Formula, Space group, System, Functional, Remark, Calculated band gap [eV], observed
Ge2SiC (11-20), "P3m1, #156", 3.5 Å film, GGA-PBE, -, 0.45, -
Cd4TeSSe2, "Cm, #8", -, LDA (VWN), doubtful: the gap is so narrow that the bands may be crossed or inverted, 0.08, -
orthorhombic CuTe, -, "two-dimensional structure, 4 layers", DFT-LDA, -, 0.00, -
SnGeSe2, P21/m, -, GW (G0W0@PBE), -, 0.93, -
MoSi2, -, "(100) slab, about 8 Å thick, with W for the outermost Mo", GGA-PBEsol, -, 0.00, -
TiSiC2 (11-20), "P3m1, #156", 6.5 Å film, GGA-PBEsol, -, 0.83, -
In2Al3P3As2 (11-20), "R3m, #160", 8.1 Å film, HSEsol, -, 1.93, -
Ga2AlSbAs2, I-4m2, "(100) surface, 8.2 Å film", HSE06@PBE, -, 1.38, -
Cs2TeI6, Fm-3m, -, PBE0@PBE, -, 2.60, optical gap = 1.59 eV (UV-vis reflectance)
CuPt-type InGaP2 (11-20), -, 4.1 Å film, HSE06@PBE, -, 2.61, "bulk Ga0.5In0.5P (CuPt-ordered, R3m): band gap = 1.85 eV (298 K, ordered alloy, smallest gap observed)"
In2SeS, "P-6m2, #187", -, GW (G0W0@PBE), -, 1.13, -
hexagonal ZnS (10-10), -, 13.1 Å film, GGA-PBEsol, -, 2.22, "bulk ZnS (2H, P63mc): band gap = 3.91 eV (2 K, gap at Gamma)"
InGaTeSe, -, two-dimensional structure, DFT-LDA, -, 1.02, -
wurtzite CdS, -, -, HSE, -, 2.30, band gap = 2.4 eV (bulk)
bcc Fe (110), "Im-3m, #229", 17.7 Å film, GGA-PBEsol, -, 0.00, "bulk Fe (Im-3m): band gap = 0 eV (a metal, no gap)"
orthorhombic LiInSe2 (010), -, 8.4 Å film, GGA-PBEsol, -, 1.90, bulk LiInSe2 (Pna21): band gap = 2.85 eV
Sn2SSe3, Pm, "sheet, 1 layer", HSE, -, 1.47, -
In3AlAs4, "Cm, #8", -, HSE06@PBE, -, 1.01, -
Sn2GeZnO4, "Pm, #6", -, optB88-vdW, -, 0.47, -
Zr3CN2 (001), "Immm, #71", 9.9 Å film, DFT-LDA, -, 0.00, -
marcasite-type FeP2, Pnnm, "(010) surface, 8.5 Å film", r²SCAN, doubtful, 0.00, "bulk FeP2 (C18, Pnnm): band gap = 0.4 eV"
InSb3Se3Te3, -, two-dimensional structure, GLLB-SC, -, 0.94, -
TiFe3N, Pm-3m, -, RPBE, -, 0.00, -
In3Ga5As8, "Cm, #8", -, GGA-PBE, -, 0.00, -
GaAlSb2 (010), "Cm, #8", 8.8 Å film, GGA-PBE, -, 0.75, -
Hg2Mg5ZnS4Te4, "P1, #1", -, HSEsol, -, 1.24, -
β-HgS, F-43m, "(110) surface, 12.5 Å film", vdW-DF-cx, -, 0.45, "HgS (F-43m): optical gap = 0.54 eV (film, absorption edge from transmission and reflection)"
CdZnSe2, "P-4m2, #115", -, revPBE, -, 0.75, "CdZnSe2 (alloy, F-43m): band gap = 2.1 eV (experimental value quoted from Adachi's 2009 compilation)"
zinc-blende InSb, F-43m, "(110) surface, 4.6 Å film", r²SCAN, -, 1.30, "bulk InSb (ZnS type, F-43m): band gap = 0.17 eV (298 K)"
CdMnTe2, "P3m1, #156", -, r²SCAN, not the ground state, 0.99, "CdMnTe2 (alloy, F-43m): band gap = 2.2 eV (293 K, optical absorption edge)"
Mg2AsI (11-20), "R3m, #160", 4.4 Å film, HSE, -, 2.57, -
Al2PSb (11-20), "P3m1, #156", 6.1 Å film, HSEsol, -, 1.08, -